With SCAN, we obtain for WN (space group F-43m) (remark: doubtful: it includes the strain energy of another functional's geometry) a relative energy E_rel (reference: P63mc structure) of 477.3 meV per atom.

With TPSS, we obtain for Ti2SnO (space group Cmmm) a density of states N(E) averaged over approximately EF ± 0.2 eV of 0.385 states/eV per atom and an average Fermi velocity of 3.838 10⁵ m/s.

With PET-OMat-S+D3(BJ) (machine-learned potential), we obtain for ScAlN2 (space group #156) a formation energy of -1.58 eV/atom.

Calculations on Ni3Al (space group #225) (at 3 gigapascals) with LDA yield a density of states N(E) averaged over approximately EF ± 0.2 eV of 0.655 states/eV per atom and an average Fermi velocity of 3.296 10⁵ m/s.

With GGA-PBE, we obtain for La4N3F3 (space group P2/m) (remark: doubtful) an average high-frequency dielectric constant of 6.143 and a polarization-averaged long-wavelength refractive index of 2.479.

With r²SCAN, we obtain for Ba2ZrTiO6 (space group #123) (-1% uniaxial strain parallel to [001]) an energy relative to the unstrained structure of 1.312 meV per atom and a uniaxial stress (tension positive) of -2.829 GPa.

Calculations on Zn4SbB3O10 (space group Cm) (on the lattice of Cd4SbB3O10) with GGA-PBE yield a conduction-band effective mass of 0.95 m0.

With PBEsol+SOC, we obtain for HfW2TiSi8 (space group #38) a density of states N(E) averaged over approximately EF ± 0.4 eV of 0.416 states/eV per atom.

Calculations on rocksalt NaH with GGA-PBE yield an atomic volume of 14.1 Å³/atom. Measurements on it find a volume of 14.53 Å³/atom (diffraction).

Calculations on KF (space group #225) (+1.6% (001) biaxial strain) with r²SCAN yield a density of 2.502 g/cm3, a mean distance to the closest neighbouring atom of 2.643 Å, a shortest F nearest-neighbour distance of 2.643 Å, a maximum distance from F to its first-shell neighbors of 2.701 Å and an εzz (z normal to the (001) plane) of -0.561 %. In experiments on unstrained KF (carobbiite, Fm-3m), the density is 2.48 g/cm³.

Calculations on WNbS4 (space group #187) with r²SCAN yield a density of states N(E) averaged over approximately EF ± 0.2 eV of 0.407 states/eV per atom.

With r²SCAN, we obtain for CaMgS2 (space group P4/mmm) a density of 2.590 g/cm3, a mean distance to the closest neighbouring atom of 2.741 Å, a lattice parameter along the a axis of 3.877 Å, a lattice parameter c of 5.482 Å and a mean distance between the calcium site and the 6 closest atoms of 2.741 Å.

With optB88-vdW, we obtain for SnGe7SSe7 (space group #6) (+1.5% [001] uniaxial strain, lateral dimensions fixed) (remark: doubtful) a conduction-band effective mass of 0.33 m0.

With GFN1-xTB (tight binding), we obtain for WMo3S8 (space group #44) (-1.5% (010) biaxial strain) (remark: doubtful: it relaxed to a cell whose proportions differ from the given one's by over 8%) an energy relative to the unstrained structure of 5.017 meV per atom and a ⟨σ∥⟩ (tension positive) of -3.142 GPa.

With GGA-PBE, we obtain for In3Ag5O4 (space group #12) a lattice parameter along the a axis of 11.71 Å, a lattice parameter b of 7.576 Å, a lattice parameter c of 6.421 Å, a density of 6.439 g/cm3, a mean distance to the closest neighbouring atom of 2.139 Å and a β angle of the conventional unit cell of 120.9 °.

Calculations on FeNi4S8 (space group #166) with PET-OMat-S (machine-learned potential) yield a formation energy of -0.23 eV/atom.